Calculated properties

N in C2/c (at 4 GPa) was studied in HSE06+D3(BJ) (remark: without LO-TO splitting), where its top zone-centre optical mode equals 2569 cm-1. When N2 (Pa-3) at ambient pressure is measured, the highest zone-centre phonon is 2328 cm⁻¹ (Raman).